DFT-r2SCAN run on LaAlP2O6 [R-3m], external pressure of 5 GPa finished: average volume per atom = 11.1 Å³/atom
r2SCAN-L run on GeZrO3 [R3m] (remark: doubtful) finished: conduction-band effective mass = 1.16 m_e
DFT-HSE06 run on Na4Cu2I5Cl [C2/m] finished: average volume per atom = 29.5 Å³/atom
DFT-PBEsol run on BaSrAl4Ge4 [Cmmm], +1.5% shear strain between [100] and [001] finished: mean nearest-neighbour distance = 2.752 Å, minimum first-shell coordination distance d_min of Ge = 2.596 Å, distance from Ge to its farthest first-shell neighbor = 2.608 Å
DFT-PBEsol run on CdHgZn4Se6 [P3m1] (remark: doubtful) finished: θ_D from elastic constants = 219.0 K
DFT-HSE06 run on Na2HgSnS2Te2 [Fmm2] finished: average volume per atom = 32.5 Å³/atom
HISS run on Fe7Rh3PdNi3 [P4mm], using the Fe7Co3PdNi3 cell parameters finished: calculated electronic band gap = 0.00 eV
PET-OMAD-S+D3(BJ) (machine-learned potential) run on C7H10NO5P [P-1] finished: average volume per atom = 8.8 Å³/atom [observed: volume 9.23 Å³/atom (100 K, diffraction)]
PBEsol+U run on gamma-copper(I) chloride finished: calculated electronic band gap = 1.44 eV [observed: band gap 3.4 eV (zincblende)]
DFT-PBEsol run on Y2Pt4CdGa [P-3m1] finished: electronic density of states near the Fermi level (within about 0.2 eV) = 0.434 states/eV per atom
DFT-r2SCAN run on BaSrTiRuO6 [F-43m], +3% [111] uniaxial strain finished: length of lattice vector a = 7.956 Å, mass density = 6.203 g cm⁻³, mean nearest-neighbour distance = 2.140 Å, minimum first-shell coordination distance d_min of Ti = 1.978 Å, distance from Ti to its farthest first-shell neighbor = 1.978 Å, mean transverse normal strain = -0.768 %
DFT-r2SCAN run on CoNiSi [Pnma], external pressure of 10 GPa finished: calculated electronic band gap = 0.00 eV
MS2 run on Y2RuCo3 [R-3m] finished: magnetic moment = 0.65 Bohr magnetons per atom
DFT-PBEsol run on BaVMnP2 [I-4m2], -0.75% (001) biaxial strain (remark: doubtful) finished: strain perpendicular to the (001) plane = 0.733 %
evGW@r2SCAN run on HfZr2TiO8 [C222], +1.5% (010) biaxial strain finished: calculated electronic band gap = 5.68 eV
PET-OMat-S (machine-learned potential) run on Hf6NiGa2 [P-62m] finished: average volume per atom = 19.4 Å³/atom
DFT-PBEsol run on Ti3Nb3Ir2 [Pmm2] finished: bulk modulus K = 213 GPa
vdW-DF-cx run on ZnAg3 [Pm-3m] finished: bulk modulus K = 115 GPa
WC run on CoNi2Ga3 [P4/mmm] finished: electronic density of states near the Fermi level (within about 0.2 eV) = 0.546 states/eV per atom
DFT-HSE06 run on Li2HgSiSe4 [I-42m] finished: conduction-band effective mass = 0.19 m_e
DFT-HSE06 run on SrPtH4 [Immm] finished: conduction-band effective mass = 0.30 m_e
PET-OMAD-S (machine-learned potential) run on Y2Pd3ZnSi4 [P-4m2], -1% (001) biaxial strain finished: average volume per atom = 16.7 Å³/atom
DFT (LDA) run on Mn3Pt [Pm-3n] (remark: not the ground state) finished: magnetic moment = 0.15 Bohr magnetons per atom
HLE17 run on Ti3Pt3GeSi2 [Imm2] finished: hole effective mass (harmonic mean over directions) = 0.829 m_e, median energy of optical excitations = 2.395 eV